1. ilmenite-type MgSnO3 (space group R-3): PET-OMat-S (machine-learned potential) volume 12 Å³/atom
2. Na3LiI4 (space group P-43m, #215): PBEsol G_H 1.84 GPa, E_Hill 5.27 GPa, C11 13.77 GPa, C12 11.73 GPa, C44 2.74 GPa
3. Ge2Si3C5 (space group P3m1, #156), (0001) in-plane biaxial strain of -1.5%: HSE06@PBE calculated VBM–CBM gap 2.6 eV
4. KScSTe (space group R3m, #160): PBE orientationally averaged effective hole mass (harmonic average) 0.344 m0, G_H 24.37 GPa, E_Hill 60.41 GPa, C11 76.31 GPa, C12 21.74 GPa
5. In8N5P3 (space group P3m1), -3% biaxial strain in the (0001) plane: PBE strain-induced change in total energy 18.65 meV atom⁻¹, average of the two in-plane principal stresses (tension taken as positive) -5.223 GPa
6. Sr2TaSnO6 (space group P4/mmm, #123), using the Ba2TaSnO6 cell parameters: PBE calculated VBM–CBM gap 0.0 eV
7. lithium hexafluoromanganate(IV) (space group P-31c, #163), +4.5% uniaxial strain parallel to [0001]: PBE volume 11 Å³/atom; vs observed: unstrained Li2MnF6 (P-3m1): volume 10.44 Å³/atom (diffraction)
8. sodium ferrite (space group R-3m, #166), FM state: LDA highest spin magnetic moment among all atomic sites 0.848 μ_B; vs observed: NaFeO2 (β, Pna21): ordered moment 4.2 μB (for Fe, 290 K)
9. LuVIn (space group Fmm2), +0.75% biaxial strain in the (010) plane: PBEsol magnetic moment per atom 0.0 μ_B/atom
10. Li2HgGeO4 (space group C2221, #20): MS2 (remark: doubtful) orientationally averaged effective hole mass (harmonic average) 1.962 m0
11. bismuth-I: AM05 volume 35 Å³/atom; vs observed: volume 34.99 Å³/atom (4 K, diffraction)
12. B27 iron monoboride, (001) in-plane biaxial strain of +0.8%: PBEsol longest B–neighbour distance in the first coordination sphere 1.797 angstrom, out-of-plane strain normal to (001) -0.611 %